First-principles data

HISS predicts that a neutral Mg vacancy (8-fold site) in Mg6IrBi2 (space group P31m) (27-atom cell) has a D(E) averaged from about 0.4 eV below to about 0.4 eV above EF of 0.211 states/eV per atom. r2SCAN meta-GGA gives a carbon atom occupying a phosphorus lattice site (CP) in Al2Ga4N5P (space group Cm, #8) (substitution level 1/6) (remark: doubtful) a total spin magnetic moment of the cell of 0.333 Bohr magnetons and a largest single-site spin moment (m_max) of 0.108 Bohr magnetons. r2SCAN meta-GGA gives Ge substituting for In in SrAu2In (space group R-3m) (1 in 8) a cell length a of 4.734 Å, a lattice parameter c of 15.56 Å, a ⟨d⟩ from the doped site to its 6 NNs of 2.761 Å and a per-atom volume change ΔV/V0 of -0.822 %. DFT (PBEsol) predicts that NbScP (space group Pnma, #62) has a D(E) averaged from about 0.4 eV below to about 0.4 eV above EF of 0.498 states/eV per atom. DFT (PBEsol) gives a neutral Ge-on-Hf antisite in HfRhGe (space group P31m) (27-atom cell) a D(E) averaged from about 0.4 eV below to about 0.4 eV above EF of 0.522 states/eV per atom. HSE06+D3 gives BeS (space group P-3m1) an incompressibility of 40 GPa. When BeS (F-43m) is measured, the bulk modulus is 105 GPa. r2SCAN meta-GGA gives AlTiZrSc (space group P4/nmm, #129) a computed band gap of 0.00 eV. HSE06 hybrid DFT predicts that the (001) facet of Au2CsF7 (space group C2/c, #15) (9.4 Å thick film) has a computed Eg^dir of 4.153 eV. SevenNet-l3i5 (machine-learned potential) predicts that the (010) facet of Sn5Se6 (space group C2/m, #12) (6.1 Å thick film) has a surface energy σ of 0.52 J m⁻². PET-OMat-S (machine-learned potential) predicts that a bismuth atom occupying a copper lattice site (BiCu) in infinite-layer CuSrO2 (space group P4/mmm, #123) (substitution level 1/8) has a ΔE_sub of 0.21 eV. DFT (PBEsol) predicts that Al6Ga2Co (space group P-62m, #189) has an elastic stiffness c33 of 109.6 GPa, an elastic stiffness c44 of 44.99 GPa, a Voigt-Reuss-Hill Poisson ratio ν_VRH of 0.274, an aggregate compressional wave velocity VP of 5.976 km s⁻¹, a polycrystalline shear wave velocity of 3.336 km s⁻¹ and a Debye temperature from elastic wave velocities of 442.8 K. WC predicts that WCoCaBaO6 (space group F-43m, #216) has a D(E) averaged from about 0.4 eV below to about 0.4 eV above EF of 0.330 states/eV per atom, a spin polarization near the Fermi level of -84.35 % and a largest single-site spin moment (m_max) of 2.568 Bohr magnetons. r2SCAN meta-GGA gives a gallium atom occupying a tin lattice site (GaSn) in SnIrZr (space group P-62c, #190) (substitution level 1/12) a ΔE_sub of -0.29 eV. HSEsol predicts that the (0001) surface of Ca2Mg4Zn (space group R-3m) (22.2 Å film) has a D(E) averaged from about 0.2 eV below to about 0.2 eV above EF of 0.481 states/eV per atom. DFT-LDA predicts that TiSi3C4 (space group Amm2) has a computed largest energy gap near the Fermi level of 1.377 eV and a computed HOMO-LUMO energy gap ΔEHL of 1.377 eV. r2SCAN+D3(BJ) predicts that the (101) surface of Y5Sc4In4 (space group I4/m) (8.8 Å film) has a D(E) averaged from about 0.2 eV below to about 0.2 eV above EF of 1.308 states/eV per atom. HSE06 hybrid DFT predicts that a neutral hafnium-site vacancy (VHf) in a sheet of HfSeHBr (periodic cell with 36 atoms) (remark: doubtful) has an electron affinity of 5.51 eV. DFT (PBEsol) predicts that a neutral Pt vacancy (9-fold site) in YPt3P (space group Pm) (30-atom cell) has a D(E) averaged from about 0.4 eV below to about 0.4 eV above EF of 0.482 states/eV per atom. r2SCAN meta-GGA predicts that MnTi2S6 (space group C2/m, #12) has a computed band gap of 0.15 eV. r2SCAN meta-GGA predicts that a neutral Zn-on-Ag antisite (14-fold site) in RhAg3Zn4 (space group P4/mmm) (32-atom cell) has a mean radial shift ⟨Δr⟩ of the defect's first neighbours (negative if inward) of -0.026 Å and a displacement d_max of the most displaced host atom of 0.255 Å. HSE06 hybrid DFT gives a neutral lutetium interstitial (Lu_{i}) in SnPdLu (space group P31m, #157) (27-atom supercell, referenced to the pure elements) (remark: doubtful: it includes the strain energy of another functional's geometry) a defect formation energy of 4.80 eV. HSE03 predicts that Rh2ZnIn5 (space group P42/m) has a D(E) averaged from about 0.4 eV below to about 0.4 eV above EF of 0.284 states/eV per atom. HSE06 hybrid DFT gives the (100) facet of Sn2Pb3S4Se (space group I4mm, #107) (8.3 Å thick film) a computed band gap of 1.31 eV. rev-vdW-DF2 gives CSn2Pb (space group Pmn21, #31) (remark: doubtful: it includes the strain energy of another functional's geometry) an energy relative to the composition-weighted average of CPb3 and CSn3 in their Pmmn forms of -24.69 meV atom⁻¹.